Calculated properties

Formula	Space group	Case	observed	Method	Remark	Result
Sr2PdAl (11-20)	R3m, No. 160	film thickness 17.4 Å	-	HSE03	doubtful: it includes the strain energy of another functional's geometry	surface energy σ 0.6 J/m^2
Mg2PtPd3 (100)	Cmmm, No. 65	film thickness 8.0 Å	-	r2SCAN+SOC	doubtful: it includes the strain energy of another functional's geometry	surface energy σ 1.6 J/m^2
PuRuB4	Cmmm	Sc substituting for Pu, 1 in 4	-	DFT-r2SCAN	not the ground state	density of states N(E) averaged over approximately E_F ± 0.4 eV 0.329 states/eV per atom; DOS spin polarization near E_F 37.13 %; net μ_spin per cell 14.1 μ_B; maximum local spin moment 4.266 μ_B
fergusonite LaNbO4	C2/c	Re substituting for Nb, 1 in 4	-	r2SCAN+D3(BJ)	-	ΔE_sub 5.3 eV
BaPbHf2O6	Amm2, No. 38	neutral O vacancy (V_O) (4-fold site), cell size N_atoms = 40	-	DFT-HSE06	-	theoretical widest band gap in the vicinity of the Fermi level 2.298 eV; theoretical HOMO-LUMO energy gap ΔE_HL 2.298 eV
Sr2NH	R-3m	(11-20) surface, 13.2 Å film	-	PBEsol+D3	-	electron affinity 0.4 eV
YNbN2 (010)	Pnma, No. 62	film thickness 6.5 Å	-	DFT-r2SCAN	-	work function Φ 3.3 eV
BaPdSn	P213, No. 198	neutral H interstitial defect (H_i), 24-atom supercell, referenced to the pure elements	-	DFT-r2SCAN	-	formation energy -0.1 eV
Pb6S2SeTe3 (010)	C2/m, No. 12	film thickness 13.2 Å	-	r2SCAN+rVV10	-	surface energy σ 0.5 J/m^2
ScRhCoSi2	I-4m2, No. 119	neutral Rh on the Co site (Rh_Co), cell size N_atoms = 25	-	DFT-PBEsol	-	density of states N(E) averaged over approximately E_F ± 0.4 eV 0.479 states/eV per atom
cesium hexabromotungstate(IV)	Fm-3m, No. 225	(111) facet, film thickness 6.1 Å	-	DFT-PBEsol	-	surface energy σ 0.1 J/m^2
Sc6Se5S	C2/m	(010) surface, 5.7 Å film	-	DFT-HSE06	-	work function Φ 2.9 eV
Cu2In3	P-3m1, No. 164	Cd-for-In substitution (Cd_In) (11-fold site), 1 in every 18 substituted	-	N12	-	density of states N(E) averaged over approximately E_F ± 0.4 eV 0.341 states/eV per atom
YbSn3	Pm-3m	-	-	DFT-r2SCAN	4f levels left out	theoretical electronic band gap 0.0 eV
SrRhAs	P213	(001) surface, 9.7 Å film	-	DFT-HSE06	-	density of states N(E) averaged over approximately E_F ± 0.2 eV 0.272 states/eV per atom
Ca2PF (010)	Pmmn, No. 59	film thickness 10.6 Å	-	DFT-r2SCAN	-	electron affinity 1.9 eV
corundum-type In2O3	R-3c	-	volume = 12.61 Å³/atom (diffraction)	DFT-PBEsol	-	average volume per atom 13 A^3/atom
MgPt8 (110)	I4/mmm, No. 139	film thickness 17.6 Å	-	DFT-r2SCAN	-	work function Φ 5.5 eV
AgCu4Zn5 (110)	P4/mmm, No. 123	film thickness 6.0 Å	-	DFT-PBEsol	-	density of states N(E) averaged over approximately E_F ± 0.2 eV 0.356 states/eV per atom
K3Ag2F7	Ccce	-	-	DFT-PBEsol	-	ΔH_f -2.0 eV/atom
InAl2P2As	Cm	-	-	DFT-r2SCAN	-	theoretical widest band gap in the vicinity of the Fermi level 1.842 eV; theoretical HOMO-LUMO energy gap ΔE_HL 1.842 eV
CoI3	C2/m, No. 12	2D sheet, layer count 3	-	rVV10	-	energy of cleavage 0.3 J/m^2
CsLi2BiBr6 (11-20)	R-3, No. 148	film thickness 3.5 Å	-	DFT-PBEsol	-	electron affinity 5.2 eV
CrAuSe4	P2/m, No. 10	Ta-for-Cr substitution (Ta_Cr), 1 in every 4 substituted	-	mBEEF	doubtful: the moment doesn't fit the electron count, so bands are partly filled on this k-mesh	net μ_spin per cell 2.685 μ_B; maximum local spin moment 3.124 μ_B